Formula  Symmetry  Case  Method  Cell volume per atom [Å³ per atom]  experiment
CuAu-I-type Ga$_2$SbAs  -  ε$_{biax}$ = +1.5% in the (100) plane  PW91  27.9  -
Al$_2$AsN  Cm, no. 8  ε$_{biax}$ = +0.5% in the (010) plane  SevenNet-l3i5 (machine-learned potential)  15.9  -
WSiC2  P63mc  at 5 GPa  DFT (PBEsol)  11.3  -
cubic cesium lead bromide  Pm$\bar{3}$m, no. 221  at 2 gigapascals  PBE+D3(BJ)  38.3  CsPbBr3 (Pm-3m) at ambient pressure: volume 40.45 Å³/atom (diffraction)